First-principles data

Within r2SCAN, BaYZr₂O₅N (P1) is found to have a cell volume per atom of 14.3 Å³/atom. KCuTe (P6₃/mmc) was studied in r2SCAN, where its cell volume per atom equals 28.6 Å³/atom. Experiment gives it a volume of 28.57 Å³/atom (diffraction). Within r2SCAN, Mg2FeH6 (Fm-3m) is found to have a cell volume per atom of 7.1 Å³/atom. Experimentally, Mg2FeH6 (Fm-3m) has a volume of 7.38 Å³/atom (diffraction). Within r2SCAN+rVV10, Zn₃O₂Te (Cc) is found to have a cell volume per atom of 15.8 Å³/atom. GaMoO2 (P-1) was studied in r2SCAN, where its cell volume per atom equals 11.3 Å³/atom. Within r2SCAN+U, W₅O₁₂ (Pbcn) is found to have a cell volume per atom of 18.4 Å³/atom. Within r2SCAN, MgAl₂O₄ (magnesium aluminum oxide) (Cmmm) is found to have a cell volume per atom of 10.2 Å³/atom. Experiment gives MgAl2O4 (Fd-3m) a volume of 9.42 Å³/atom (diffraction). Within r2SCAN, W₃O₅ (P-1) is found to have a cell volume per atom of 12.5 Å³/atom. Within r2SCAN+rVV10, BiSc₂Se₅ (C2/m) is found to have a cell volume per atom of 25.6 Å³/atom. Within r2SCAN+rVV10, AgGa2As (C2) is found to have a cell volume per atom of 20.0 Å³/atom. Within r2SCAN, BaTi2PdAs4 (P-1) is found to have a cell volume per atom of 21.6 Å³/atom. Within r2SCAN, Cr₂In₂C (P-3m1) is found to have a cell volume per atom of 15.4 Å³/atom. Within r2SCAN+rVV10, Si2S5 (C2/c) is found to have a cell volume per atom of 26.0 Å³/atom. InAl₄As₅ (C2) was studied in r2SCAN+rVV10, where its cell volume per atom equals 23.7 Å³/atom. PI3 (P63) was studied in r2SCAN, where its cell volume per atom equals 43.7 Å³/atom. ScIrS3 (P21/m) was studied in r2SCAN+rVV10, where its cell volume per atom equals 18.4 Å³/atom. CdIn2P2Te (Imm2) was studied in r2SCAN+rVV10, where its cell volume per atom equals 28.2 Å³/atom. Na₃BiNi₂O₆ (C2/m) was studied in r2SCAN+U, where its cell volume per atom equals 11.3 Å³/atom. Ti₂Fe₃Sb (P-3m1) was studied in r2SCAN, where its cell volume per atom equals 14.3 Å³/atom. Ga₂SbAs₃ (P3₁) was studied in r2SCAN+rVV10, where its cell volume per atom equals 25.0 Å³/atom. LaInGa₂O₆ (P2₁2₁2₁) was studied in r2SCAN, where its cell volume per atom equals 12.0 Å³/atom. Within r2SCAN, Ta4Ge (C2) is found to have a cell volume per atom of 17.5 Å³/atom. BaTi₄Cu₂ (P4/nmm) was studied in r2SCAN, where its cell volume per atom equals 22.1 Å³/atom. Cu₃CdSbS₅ (C222) was studied in r2SCAN+rVV10, where its cell volume per atom equals 20.2 Å³/atom. CrRu₆Ga₅ (Immm) was studied in r2SCAN, where its cell volume per atom equals 13.5 Å³/atom. Within HSE06, Zn₈Se₇S (F-43m) is found to have a cell volume per atom of 22.7 Å³/atom. Within r2SCAN, Sn16Ge (Fd-3m) (no spin) is found to have a cell volume per atom of 39.4 Å³/atom. Within r2SCAN+rVV10, GeSb₂Se₅ (P2₁/c) is found to have a cell volume per atom of 28.3 Å³/atom. Within r2SCAN+U, Au₅VO₄ (I-4m2) is found to have a cell volume per atom of 15.4 Å³/atom. Zr3Se5 (P-1) (no spin) was studied in r2SCAN+rVV10, where its cell volume per atom equals 24.1 Å³/atom. Within r2SCAN, Ag₂MgGeS₄ (Pc) is found to have a cell volume per atom of 22.4 Å³/atom. ZrNbMoN₅ (C2/m) (ISPIN = 1) was studied in r2SCAN, where its cell volume per atom equals 12.9 Å³/atom.